With DFT-HSE06, we obtain for GdAgO2 [P63/mmc, No. 194] a calculated electronic band gap of 3.93 eV. Calculations on AgSn2Sb [P4/mmm] with DFT-r2SCAN yield a formation energy of 0.20 eV atom⁻¹. Calculations on Ir3RhCo6 [P3m1, No. 156] with HSEsol yield a density of states N(E) averaged over approximately EF ± 0.2 eV of 0.400 states/eV per atom, a spin polarization near the Fermi level of -7.08 % and a max. atomic spin moment ms of 2.260 μ_B. In the lab, unstrained Na4TeO5 (P-1) shows a volume of 11.88 Å³/atom (diffraction). With PET-OMAD-S (machine-learned potential), we obtain for Na4TeO5 [I4, No. 79] (under biaxial strain of +1% in the (110) plane) an average volume per atom of 13.4 Å³ per atom. Calculations on VGe2 [P6222] (-1% biaxial strain in the (0001) plane) with PBEsol+DMFT yield a largest screened d-shell local moment in the paramagnetic phase of 0.298 μ_B, a largest equal-time local magnetic moment of any d shell of 1.902 μ_B and a quasiparticle mass enhancement factor m*/mb of 1.296. With DFT (LDA), we obtain for Na2LiMnH6 [P-3m1, No. 164] a C44 of 5.22 GPa, a max. atomic spin moment ms of 1.629 μ_B, a Voigt-Reuss-Hill Poisson ratio ν_VRH of 0.234, a longitudinal wave velocity of the polycrystalline aggregate of 4.622 km s⁻¹, a transverse elastic wave velocity in the polycrystal of 2.723 km s⁻¹ and a Debye temperature from elastic constants of 410.4 K. With PET-OMat-S (machine-learned potential), we obtain for ZrTaTi2Si4 [Pmmm, No. 47] a formation energy of -0.45 eV atom⁻¹. Calculations on YSF [P63/mmc] with DFT-HSE06 yield a calculated electronic band gap of 3.61 eV. Calculations on Ti8Rh [I4/mmm, No. 139] with DFT-HSE06 yield a formation energy of -0.11 eV atom⁻¹. Calculations on CsRbAgP [P21/m] with MACE-MPA-0 (machine-learned potential) (remark: without LO-TO splitting) yield a highest-frequency Γ mode without LO–TO splitting of 286 cm^-1. With DFT-PBEsol, we obtain for Sn6TeSe [Pmm2, No. 25] (under biaxial strain of +0.8% in the (010) plane) an average volume per atom of 28.0 Å³ per atom. With DFT-r2SCAN, we obtain for ErFeGa5 [P4/mmm, No. 123] a density of states N(E) averaged over approximately EF ± 0.2 eV of 0.546 states/eV per atom, a spin polarization near the Fermi level of -57.32 % and a max. atomic spin moment ms of 2.825 μ_B.